Computed values

formula & symmetry & system & method & result & observed \\
\hline
triclinic C$_{6}$H$_{2}$B$_{2}$Cl$_{2}$Se$_{4}$ & No. 2 & under an applied pressure of 2 GPa & GW (G0W0@r2SCAN) & computed direct gap E$_{g}$,dir 4.589 eV & - \\
orthorhombic Pb3 S2 Se2 Sn1 & No. 25 & uniaxially strained by +1% along [100] & hybrid DFT (HSE06) & computed direct gap E$_{g}$,dir 0.394 eV & - \\
monoclinic In2 Mg3 P4 & No. 15 & under an applied pressure of 6 GPa & PBE0 & computed direct gap E$_{g}$,dir 2.493 eV & - \\
monoclinic La1 O6 Sr2 Ta1 & No. 12 & - & hybrid DFT (HSE06) & computed direct gap E$_{g}$,dir 5.434 eV; harmonic mean of the directional hole effective masses 2.998 m_e & - \\
rhombohedral Cd1 Mg1 S1 Se1 & No. 160 & uniaxially strained by -0.75% along [0001] & hybrid DFT (HSE06) & computed direct gap E$_{g}$,dir 2.218 eV; E(ε) − E(0) 0.311 meV per atom; σ (uniaxial, tension positive) -0.513 GPa & - \\
tetragonal Cu1 In2 Na1 Se4 & No. 121 & lattice fixed to that of AgCuIn$_{2}$Se$_{4}$ & DFT-PBEsol & computed direct gap E$_{g}$,dir 0.145 eV & - \\
tetragonal Fr1 Rb2 Sb1 Te4 & No. 121 & - & hybrid DFT (HSE06) & computed direct gap E$_{g}$,dir 1.597 eV; harmonic mean of the directional hole effective masses 1.203 m_e & - \\
monoclinic Al2 Ga2 N1 P3 & No. 8 & +1% biaxial strain parallel to (100) & hybrid DFT (HSE06) & computed direct gap E$_{g}$,dir 1.207 eV; harmonic mean of the directional hole effective masses 0.283 m_e; E(ε) − E(0) 2.597 meV per atom; mean in-plane stress σ$_{∥}$ (positive = tensile) 2.337 GPa & - \\
BaSrCa2S8 & P422 & - & HLE17 & computed direct gap E$_{g}$,dir 2.429 eV & - \\
triclinic C$_{5}$H$_{7}$N$_{11}$O$_{6}$ & No. 2 & - & DFT (LDA) & computed direct gap E$_{g}$,dir 1.471 eV & - \\
cubic Cs2 F6 K1 Sb1 & No. 225 & - & hybrid DFT (HSE06) & computed direct gap E$_{g}$,dir 5.522 eV & - \\
triclinic C$_{22}$H$_{24}$S$_{2}$ & No. 2 & - & GW (G0W0@r2SCAN) & computed direct gap E$_{g}$,dir 4.633 eV & - \\
tetragonal Hf1 O6 Pb2 Zr1 & No. 123 & - & DD-r2SCANH & computed direct gap E$_{g}$,dir 3.832 eV & - \\
monoclinic C$_{20}$H$_{18}$ & No. 5 & +3.6% biaxial strain parallel to (001) & HSE06+D3 & computed direct gap E$_{g}$,dir 4.163 eV; E(ε) − E(0) 0.222 meV per atom; mean in-plane stress σ$_{∥}$ (positive = tensile) 0.289 GPa & - \\
monoclinic Al4 B1 Ga1 P6 & No. 8 & - & r2SCAN50 & computed direct gap E$_{g}$,dir 4.138 eV & - \\
rhombohedral Mg1 Pb3 S3 Se1 & No. 160 & +3% biaxial strain parallel to (0001) & revPBE0 & computed direct gap E$_{g}$,dir 1.710 eV; median energy of optical transitions 4.429 eV & - \\
rhombohedral As1 B1 N4 Si1 & No. 146 & lattice fixed to that of BSiPN$_{4}$ & hybrid DFT (HSE06) & computed direct gap E$_{g}$,dir 6.322 eV & - \\
tetragonal Ge1 O3 Ti1 & No. 99 & under an applied pressure of 8 GPa & DFT (LDA) & computed direct gap E$_{g}$,dir 2.432 eV & - \\
α-cristobalite GeO2 & P41212 & -2.4% uniaxial strain along [110] & B3PW91 & computed direct gap E$_{g}$,dir 5.574 eV & unstrained GeO2 (rutile, P42/mnm): band gap 4.68 eV (10 K, optical absorption) \\
monoclinic O9 Pb3 Sn1 Ti1 Zr1 & No. 8 & -1.5% biaxial strain parallel to (010) & AM05 & computed direct gap E$_{g}$,dir 2.824 eV & - \\
monoclinic Ge1 O2 Sr2 Te2 & No. 12 & under an applied pressure of 6 GPa & r2SCAN+D3(BJ) & computed direct gap E$_{g}$,dir 1.174 eV & - \\
wurtzite InAs & P63mc & - & hybrid DFT (HSE06) & computed direct gap E$_{g}$,dir 0.470 eV & InAs (wurtzite, P63mc): band gap 0.48 eV (nanostructure, 10 K, polarized photocurrent spectroscopy) \\
rhombohedral Cl6 In1 Tl1 & No. 148 & - & hybrid DFT (HSE06) & computed direct gap E$_{g}$,dir 2.471 eV & - \\
Ga7AlSe5S3 & P3m1 & at 3 GPa & HSE06+D3 & computed direct gap E$_{g}$,dir 2.274 eV & - \\
KTlBa2Br6 & R3 & - & SCAN0 & computed direct gap E$_{g}$,dir 6.147 eV & - \\
monoclinic Br2 O6 Sr1 & No. 15 & - & hybrid DFT (HSE06) & computed direct gap E$_{g}$,dir 6.023 eV; arithmetic mean of the Voigt and Reuss shear moduli 16.04 GPa; modulus of elasticity (Hill average) 40.46 GPa; Poisson's ratio ν$_{H}$ in the Hill approximation 0.262; longitudinal wave velocity of the polycrystalline aggregate 3.632 km/s; transverse acoustic velocity v$_{T}$ in polycrystalline form 2.063 km/s & - \\
hexagonal Pt1 S2 & No. 186 & - & HSE12s & computed direct gap E$_{g}$,dir 1.971 eV; harmonic mean of the directional hole effective masses 1.281 m_e & - \\
triclinic Ge2 Hg1 O5 & No. 2 & - & evGW0@r2SCAN & computed direct gap E$_{g}$,dir 3.220 eV & - \\
orthorhombic Cd3 Mg2 S3 Se2 & No. 44 & uniaxially strained by +1% along [001] & hybrid DFT (HSE06) & computed direct gap E$_{g}$,dir 2.339 eV; E(ε) − E(0) 0.195 meV per atom; σ (uniaxial, tension positive) 0.283 GPa & - \\
monoclinic Al2 N2 O1 S1 Zn2 & No. 6 & - & hybrid DFT (HSE06) & computed direct gap E$_{g}$,dir 2.102 eV; harmonic mean of the directional hole effective masses 0.559 m_e & - \\
InVO4 & I41/a & +3% shear strain between [100] and [001] & B1WC & computed direct gap E$_{g}$,dir 3.199 eV & - \\
trigonal Cd7 Hg1 S6 Se2 & No. 156 & - & hybrid DFT (HSE06) & computed direct gap E$_{g}$,dir 1.463 eV; median energy of optical transitions 6.376 eV & - \\